First-principles data

## monoclinic PbCdSTe in Cm
DFT (r2SCAN) results
remark: doubtful
mean electron mass: 0.23 m_e

## InGaPSb in Pmm2, +1.5% uniaxial strain along [100]
DFT-PBEsol results
volume: 27.0 Å³/atom

## rhombohedral ordered In$_{0.5}$Ga$_{0.5}$Sb in R3m
DFT (r2SCAN) results
density of states within about 0.2 eV of the Fermi level: 0.020 states/eV per atom

## tetragonal TaAs$_2$ in P4/nmm
hybrid DFT (HSE06) results
remark: doubtful: it includes the strain energy of another functional's geometry
energy of formation: -0.32 eV/atom

## rhombohedral CaAgSeCl in R-3m
rVV10 results
bulk modulus: 36 GPa

## rhombohedral Bi in R-3m, -0.8% biaxial strain in the (11-20) plane
DFT (r2SCAN) results
remark: without LO-TO splitting
top optical phonon: 113 cm-1
lab value: unstrained Bi (rhombohedral, R-3m): highest zone-centre phonon 90 cm⁻¹ (single crystal, 300 K, Raman scattering)

## rhombohedral Si$_2$Te$_3$ in R-3m
r²SCAN+rVV10 results
lowest optical phonon at the zone centre (negative if imaginary): 47.54 cm⁻¹

## hexagonal LuCo$_3$B$_2$ in P6/mmm
PBEsol+SOC results
density of states within about 0.2 eV of the Fermi level: 0.551 states/eV per atom

## tetragonal LaMg$_2$Cu$_2$ in I4/mmm
MACE-MPA-0 (machine-learned potential) results
energy of formation: -0.15 eV/atom

## orthorhombic CuCN$_2$ in Cmcm
DFT-PBEsol results
volume: 9.9 Å³/atom
lab value: volume 10.86 Å³/atom (diffraction)

## hexagonal ZnIn in P6$_3$/mmc
SCAN+rVV10 results
density of states within about 0.2 eV of the Fermi level: 0.271 states/eV per atom
mean Fermi velocity: 12.97 10⁵ m/s

## tetragonal BaZnGa$_2$Al in I-4m2
DFT-PBEsol results
lowest optical phonon at the zone centre (negative if imaginary): 73.67 cm⁻¹
resistivity from phonons at 300 K (in the basal plane): 19.76 μΩ cm
resistivity from phonons at 300 K (along c): 29.16 μΩ cm
electron-phonon coupling constant λ: 0.422
electrons' mean free path at 300 K: 8.334 nm

## tetragonal ordered AlAs$_{0.8}$Sb$_{0.2}$ in I-4m2
DFT-PBEsol results
elastic Debye temperature: 354.3 K

## tetragonal MgPt$_2$In in I4/mmm
DFT (LDA) results
density of states within about 0.2 eV of the Fermi level: 0.260 states/eV per atom
mean Fermi velocity: 9.611 10⁵ m/s

## Pt10CuNi in Imm2
optPBE-vdW results
density of states within about 0.4 eV of the Fermi level: 1.697 states/eV per atom
largest spin moment on one atom: 0.000 μB

## tetragonal DyMn$_2$Si$_2$ in I4/mmm
hybrid DFT (HSE06) results
density of states within about 0.2 eV of the Fermi level: 0.240 states/eV per atom
spin polarisation near the Fermi level: -28.88 %
largest spin moment on one atom: 5.002 μB

## tetragonal Lu$_2$SiO$_5$ in I4$_1$/amd
mBEEF results
volume: 14.0 Å³/atom
lab value: Lu2SiO5 (C2/c): volume 12.86 Å³/atom (293 K, diffraction)

## orthorhombic MnRh in Pmma
DFT-PBEsol results
remark: not the ground state; doubtful
volume: 11.9 Å³/atom
lab value: MnRh (Pm-3m): volume 14.10 Å³/atom (diffraction)

## orthorhombic ordered Rb$_{0.5}$Li$_{0.5}$I in Cmcm
BEEF-vdW results
remark: doubtful
hole mass (harmonic mean over directions): 1.095 m_e

## orthorhombic Ta$_3$NbW$_2$Cu$_2$ in Pmm2
DFT-PBEsol results
energy of formation: 0.04 eV/atom

## rhombohedral BaTl$_2$As$_2$ in R-3m
r²SCAN+D4 results
remark: doubtful: it includes the strain energy of another functional's geometry
energy of formation: -0.54 eV/atom

## monoclinic CaMgSe$_2$ in C2/m
r²SCAN+D3(BJ) results
hole mass (harmonic mean over directions): 0.447 m_e

## monoclinic Rb$_3$BAs$_2$ in C2/c
hybrid DFT (HSE06) results
lowest optical phonon at the zone centre (negative if imaginary): 41.27 cm⁻¹

## monoclinic Y$_2$Se$_3$ in C2/m, +3% biaxial strain parallel to (001)
DFT (r2SCAN) results
volume: 30.0 Å³/atom

## ZnCdGeSiAs4 in I-4
vdW-DF3-opt2 results
density of states within about 0.4 eV of the Fermi level: 0.181 states/eV per atom

## trigonal ordered Sn$_{0.5}$Ge$_{0.5}$ in P3m1
DFT-PBEsol results
lowest optical phonon at the zone centre (negative if imaginary): 34.03 cm⁻¹

## LiBiOSe in P4/nmm, -2.25% biaxial strain in the (001) plane
r²SCAN+D3(BJ) results
energy relative to the unstrained cell: 9.501 meV/atom
mean in-plane stress, positive in tension: -3.967 GPa

## monoclinic In$_2$TaNbO$_8$ in P2, -1.5% biaxial strain parallel to (010)
DFT-PBEsol results
static permittivity: 18.8

## monoclinic Ti$_2$Nb$_2$VFe in C2/m
AM05 results
density of states within about 0.4 eV of the Fermi level: 0.989 states/eV per atom

## zinc-blende ZnTe, shear strain of +0.75% between the [110] and [001] directions
DFT-PBEsol results
calculated band gap: 1.21 eV
lab value: unstrained ZnTe (F-43m): band gap 2.3 eV (bulk)

## trigonal ordered HfSe$_{1.5}$Te$_{0.5}$ in P3m1, uniaxial [1-100] strain of -2.25%, laterally clamped
optB88-vdW results
density of states within about 0.2 eV of the Fermi level: 0.192 states/eV per atom

## cubic SrPbAlTaO$_6$ in F-43m
DFT-PBEsol results
volume: 11.9 Å³/atom